We ran DFT-PBE on BaCa2PbO (P4/mmm) and found that its volume is 27.3 Å³/atom.
When Ga₄P₂AsSb (R3m, no. 160) is calculated with PBEsol+D3(BJ), the volume is 22.5 Å³/atom.
We ran MACE-MPA-0 (machine-learned potential) on CoNiCu (P3m1, no. 156) (-0.8% uniaxial strain along [11-20]) and found that its volume is 11.2 Å³/atom.
We ran DFT-r2SCAN on titania (P3₁21, no. 152) and found that its volume is 19.7 Å³/atom. In experiments on TiO2 (P42/mnm), the volume is 10.41 Å³/atom (diffraction).
When KAgBr₂ (P3̄m1, no. 164) is calculated with DFT (LDA), the volume is 26.8 Å³/atom.
We ran PET-MAD-S 1.6 (machine-learned potential) on VZr₂NbSi₄ (Pmmm, no. 47) and found that its volume is 16.3 Å³/atom.
We ran PET-OMAD-S (machine-learned potential) on MoReS₂Te₂ (Imm2, no. 44) (-1% biaxial strain in the (001) plane) and found that its volume is 21.2 Å³/atom.
We ran DFT-PBE on NaO (P42/mmc) and found that its volume is 16.6 Å³/atom. In experiments on NaO (P-62m), the volume is 12.40 Å³/atom (diffraction).
When chalcopyrite zinc germanium diarsenide (+1% uniaxial strain along [001]) is calculated with PBE+D3(BJ), the volume is 22.6 Å³/atom. Experimentally, unstrained ZnGeAs2 (I-42d) has a volume of 22.40 Å³/atom (diffraction).
We ran PBE+D3(BJ) on selenium monosulfide (P2, no. 3) (at 3 GPa) and found that its volume is 20.9 Å³/atom.
When Zr2Co2In (P4/mbm) is calculated with BLYP, the volume is 17.7 Å³/atom.
We ran PET-MAD-S 1.6 (machine-learned potential) on YSc₂AlN₄ (C2/m, no. 12) and found that its volume is 11.5 Å³/atom.
We ran DFT-PBEsol on ScBi₂FeO₆ (R3, no. 146) and found that its volume is 12.9 Å³/atom.
We ran DFT-PBEsol on Mg2CdZn3O6 (Cm) (-1.5% uniaxial strain along [001]) and found that its volume is 12.4 Å³/atom.
We ran Stillinger-Weber (force field) on Hg₄SeTe₃ (P3m1, no. 156) and found that its volume is 32.2 Å³/atom.
When NbMoCN (P3m1) (+1.5% uniaxial strain along [0001]) is calculated with DFT-PBEsol, the volume is 10.3 Å³/atom.
We ran DFT-PBE on NiSi₃P₄ (I4̄2m, no. 121) (at 4 GPa) and found that its volume is 17.1 Å³/atom. In experiments on NiSi3P4 (I-42m) at ambient pressure, the volume is 17.22 Å³/atom (diffraction).
We ran RPBE on trizinc diarsenide (Pn3̄m, no. 224) (at 1.5 GPa) and found that its volume is 21.0 Å³/atom. When Zn3As2 (Pn-3m) at ambient pressure is measured, the volume is 19.61 Å³/atom (diffraction).
When Zn₅HgS₃Te₃ (P3m1, no. 156) is calculated with DFT-PBEsol, the volume is 24.5 Å³/atom.
When ceria (cerium(IV) oxide) (Fm3̄m, no. 225) is calculated with r2SCAN+rVV10, the volume is 13.3 Å³/atom. Experiment gives it a volume of 13.18 Å³/atom (298 K, diffraction).
We ran SevenNet-l3i5 (machine-learned potential) on Mn₂FeCo (Pmmm, no. 47) (+1% biaxial strain in the (001) plane) (remark: doubtful: it relaxed to a cell whose proportions differ from the given one's by over 8%) and found that its volume is 10.8 Å³/atom.
When ZrTi₆N₇ (R3̄m, no. 166) is calculated with DFT-PBE, the volume is 9.9 Å³/atom.
When AgAl3 (I4/mmm) is calculated with EAM (force field), the volume is 16.7 Å³/atom.
When HfN (P63/mmc) (+1.2% uniaxial strain along [0001]) is calculated with DFT-PBE, the volume is 11.8 Å³/atom. In the lab, unstrained HfN (Fm-3m) shows a volume of 11.53 Å³/atom (diffraction).